crystal; symmetry; system; observed; method; calculated smallest valence-to-conduction band gap at the same k-point [eV]
hafnium germanate; Cmmm, #65; -; -; GGA-PBEsol; 1.584
epsilon-iron monosilicide; -; under uniaxial strain of +2.4% in the [001] direction; unstrained FeSi (cubic FeSi (B20), P213): smallest direct gap 0.07 eV (single crystal, 7 K, spectroscopic ellipsometry); r²SCAN; 0.298
β-germanium(IV) nitride; -; -; -; HSE06+D3(BJ); 3.515
stannic oxide; -; isolated sheet, uniaxial strain ε_yy = +1%, y in-plane and ⊥ shortest lattice vector; -; HSE; 4.940
Li3NO4; Pnma, #62; -; -; PBE+D3(BJ); 5.395
ferroelectric LiTaO3; R3c; -0.5% uniaxial strain along [11-20]; unstrained LiTaO3 (R3c): smallest direct gap 4.9 eV (298 K); GGA-PBEsol; 3.719
GaAl3P2As2; R3m; -; -; AM05; 1.623
TiGeSi2O8; P3m1, #156; -; -; PBE0; 7.042
SrSnS3; Pnma, #62; -; -; HSE06@PBE; 1.371
AlBP2; Amm2; -; -; rVV10; 0.911
t-zirconium oxide; -; under uniaxial strain of -0.5% in the [001] direction; ZrO2 (tetragonal, P42/nmc): smallest direct gap 5.87 eV (film, nanostructure, 5 nm layers in Al2O3 nanolaminate, Al2O3 absorption subtracted, optical transmission and reflection); HSE06@PBE; 6.181
β-silicon nitride; -; initial structure: P63; Si3N4 (cubic spinel, Fd-3m): band gap 4.8 eV (powder, soft X-ray absorption and emission spectroscopy); HSE; 5.935
GeZrO4; P21/m, #11; -; -; HSE06@PBE; 5.759
Sc2AlN3; P-3m1, #164; -; -; GGA-PBE; 1.848
GaI; C2/m; -; -; DFT-LDA; 1.162
cubic RbPbBr3; Pm-3m; on the lattice of CsPbBr3; -; HSE06@PBE; 2.161